First-principles data

YLuRu4Ge2Si2 [Amm2] was studied in SevenNet-l3i5 (machine-learned potential), where its volume equals 17.2 Å³/atom.
Within PBEsol, Ba2ScBiO6 [R-3] is found to have a volume of 14.5 Å³/atom.
thoria [Fm-3m] (at p = 9 GPa) was studied in PET-MAD-S 1.6 (machine-learned potential), where its volume equals 14.0 Å³/atom. Experiment gives ThO2 (Fm-3m) at ambient pressure a volume of 14.57 Å³/atom (diffraction).
Within HSE06, BaCuSnGe2 [I4mm] is found to have a volume of 23.4 Å³/atom.